{"compound": "AgMnO₂", "space_group": "C2/m, monoclinic", "system": "+1% equibiaxial strain in (100)", "method": "optB86b-vdW+SOC", "remark": "not the ground state", "density of states within about 0.2 eV of the Fermi level [states/eV per atom]": 0.127, "largest spin moment on one atom [μB]": 3.611, "largest orbital moment on one atom, in size [μB]": 0.006}
{"compound": "tetragonal strontium tin oxide", "space_group": "I4/mcm, tetragonal", "experiment": "SrSnO3 (Pnma): volume = 13.13 Å³/atom (diffraction)", "method": "PBEsol", "volume [Å³ per atom]": 13.3}
{"compound": "NiAs-type BaO", "space_group": "P63/mmc", "system": "-3% biaxial strain in the (11-20) plane, other dimensions held", "experiment": "unstrained BaO (NaCl type, Fm-3m): smallest direct gap = 3.98 eV (single crystal, 2 K, direct gap at X point)", "method": "HSE06", "computed smallest direct gap [eV]": 3.773, "energy relative to the unstrained cell [meV/atom]": 21.74, "mean in-plane stress, positive in tension [GPa]": -6.039}
{"compound": "Cu₄InSc", "space_group": "F4̄3m, cubic", "method": "LDA", "energy of formation [eV per atom]": -0.32}